First-principles data

formula	symmetry	system	measured	method	V/N [Å³/atom]
NaOH	Imm2	-	NaOH (P21/m): volume = 10.98 Å³/atom (diffraction)	DFT-r2SCAN	10
CuLu2AgSe4	Pmn21, #31	NM calculation	-	r2SCAN+D4	23